{"formula": "Fe2CrCSn", "sg": "#123", "case": "uniaxial [001] strain of +3%", "xc": "DFT-PBEsol", "remark": "without LO-TO splitting", "top optical phonon [cm-1]": 628}
{"formula": "Rb2YScS4", "sg": "P-3m1", "xc": "PET-OMat-S (machine-learned potential)", "remark": "without LO-TO splitting", "top optical phonon [cm-1]": 328}
{"formula": "cubic Laves phase Cr2Ti", "case": "shear strain of +1.12% between the [001] and [110] directions", "xc": "DFT (r2SCAN)", "remark": "without LO-TO splitting", "top optical phonon [cm-1]": 411}
{"formula": "Pd3NiRu4Si4", "sg": "#121", "xc": "DFT (r2SCAN)", "remark": "doubtful; without LO-TO splitting", "top optical phonon [cm-1]": 452}
{"formula": "AlCsSi", "sg": "#194", "xc": "DFT (r2SCAN)", "remark": "without LO-TO splitting", "top optical phonon [cm-1]": 436}
{"formula": "BeHgSi2P4", "sg": "I-4", "xc": "PET-MAD-S 1.6 (machine-learned potential)", "remark": "without LO-TO splitting", "top optical phonon [cm-1]": 538}
{"formula": "sinoite (disilicon dinitride oxide)", "case": "(001) plane strained biaxially by +4.5%", "xc": "DFT-PBEsol", "remark": "without LO-TO splitting", "top optical phonon [cm-1]": 956}
{"formula": "AlGa6AsSb6", "sg": "#44", "case": "+1% uniaxial deformation along [100], cell otherwise fixed", "xc": "DFT (r2SCAN)", "remark": "without LO-TO splitting", "top optical phonon [cm-1]": 322}
{"formula": "SnCdNa2Te4", "sg": "#82", "case": "lattice parameters set to Na2ZnSnTe4 values", "xc": "DFT (r2SCAN)", "remark": "without LO-TO splitting", "top optical phonon [cm-1]": 199}
{"formula": "Ga4MgO7", "sg": "#15", "case": "pressurized to 3 GPa", "xc": "DFT (r2SCAN)", "remark": "without LO-TO splitting", "top optical phonon [cm-1]": 813}
{"formula": "LuScV2O8", "sg": "I-4", "xc": "DFT (r2SCAN)", "remark": "without LO-TO splitting", "top optical phonon [cm-1]": 840}
{"formula": "Ag2BaGeSSe3", "sg": "#1", "case": "+2% uniaxial deformation along [100], cell otherwise fixed", "xc": "DFT (r2SCAN)", "remark": "without LO-TO splitting", "top optical phonon [cm-1]": 359}
{"formula": "AuRbS2", "sg": "#47", "xc": "DFT-PBEsol", "remark": "without LO-TO splitting", "top optical phonon [cm-1]": 337}
{"formula": "arsenic trioxide (As2O3)", "sg": "#159", "case": "pressurized to 5 GPa", "xc": "DFT-PBEsol", "remark": "without LO-TO splitting", "top optical phonon [cm-1]": 712, "lab value": "As2O3 (P21/c) at ambient pressure: highest zone-centre phonon = 814 cm⁻¹ (Raman)"}
{"formula": "wolframite-type NiMoO4", "sg": "P2/c", "case": "+2% biaxial strain in the (010) plane", "xc": "MACE-MPA-0 (machine-learned potential)", "remark": "not the ground state; without LO-TO splitting", "top optical phonon [cm-1]": 778, "lab value": "unstrained NiMoO4 (P2/c): highest zone-centre phonon = 852 cm⁻¹ (polycrystal, 295 K, Raman spectroscopy)"}
{"formula": "Ga3In2P2Sb3", "sg": "#160", "xc": "PET-OMAD-S (machine-learned potential)", "remark": "without LO-TO splitting", "top optical phonon [cm-1]": 334}
{"formula": "Hg2Zn2Se3Te", "sg": "#156", "xc": "SevenNet-l3i5 (machine-learned potential)", "remark": "without LO-TO splitting", "top optical phonon [cm-1]": 193}
{"formula": "SnPtS2Se2", "sg": "C2/m", "xc": "PET-MAD-S 1.6+D3(BJ) (machine-learned potential)", "remark": "without LO-TO splitting", "top optical phonon [cm-1]": 322}
{"formula": "B2PN", "sg": "#160", "xc": "AM05", "remark": "without LO-TO splitting", "top optical phonon [cm-1]": 1022}
{"formula": "Al4InN2P3", "sg": "#160", "case": "+3% (10-10) biaxial strain, out-of-plane dimension fixed", "xc": "DFT-PBEsol", "remark": "without LO-TO splitting", "top optical phonon [cm-1]": 651}
{"formula": "SnInAlSrO6", "sg": "#146", "case": "+2% (11-20) biaxial strain, out-of-plane dimension fixed", "xc": "DFT (r2SCAN)", "remark": "without LO-TO splitting", "top optical phonon [cm-1]": 582}
{"formula": "CuAuCs4As2", "sg": "#12", "case": "pressurized to 8 GPa", "xc": "DFT-PBEsol", "remark": "without LO-TO splitting", "top optical phonon [cm-1]": 305}
{"formula": "cubic antiperovskite SnBa3O", "xc": "DFT (LDA)", "remark": "without LO-TO splitting", "top optical phonon [cm-1]": 176}
{"formula": "As3SbSe2Te4", "sg": "#160", "xc": "rVV10", "remark": "without LO-TO splitting", "top optical phonon [cm-1]": 189}
{"formula": "CdLaAsO", "sg": "#129", "case": "lattice parameters set to LaZnAsO values", "xc": "SevenNet-0 (machine-learned potential)", "remark": "without LO-TO splitting", "top optical phonon [cm-1]": 477}
{"formula": "Zn5MgS2Se4", "sg": "#8", "case": "uniaxial [001] strain of -0.5%", "xc": "DFT (r2SCAN)", "remark": "without LO-TO splitting", "top optical phonon [cm-1]": 350}
{"formula": "GaAsSe4", "sg": "#112", "xc": "PET-OMat-S+D3(BJ) (machine-learned potential)", "remark": "without LO-TO splitting", "top optical phonon [cm-1]": 300}
{"formula": "PdZr2Si2", "sg": "#71", "xc": "hybrid DFT (HSE06)", "remark": "without LO-TO splitting", "top optical phonon [cm-1]": 440}
{"formula": "φ-AgIn2", "sg": "I4/mcm", "case": "-2% biaxial strain in the (001) plane", "xc": "DFT (r2SCAN)", "remark": "without LO-TO splitting", "top optical phonon [cm-1]": 161}
{"formula": "Au4Hf", "sg": "#87", "case": "+1% uniaxial deformation along [001], cell otherwise fixed", "xc": "PET-OMat-S (machine-learned potential)", "remark": "without LO-TO splitting", "top optical phonon [cm-1]": 127}
{"formula": "AuAg3Se2", "sg": "#155", "case": "uniaxial [11-20] strain of -2%", "xc": "DFT-PBEsol", "remark": "without LO-TO splitting", "top optical phonon [cm-1]": 199}
{"formula": "NiAs-type aluminum arsenide", "sg": "#194", "xc": "DFT-PBEsol", "remark": "without LO-TO splitting", "top optical phonon [cm-1]": 384, "lab value": "AlAs (zinc blende, F-43m): highest zone-centre phonon = 363 cm⁻¹ (Raman)"}